CaCu3Mn4O12 (Im-3): theory against experiment

### Lattice constant a
| source | value | notes |
|---|---|---|
| PBE+U | 7.399 Å | calculated |
| expt. | 7.241 Å | cubic perovskite-like, X-ray diffraction |

### Volume
| source | value | notes |
|---|---|---|
| PBE+U | 10.13 Å³/atom | calculated |
| expt. | 9.49 Å³/atom | diffraction |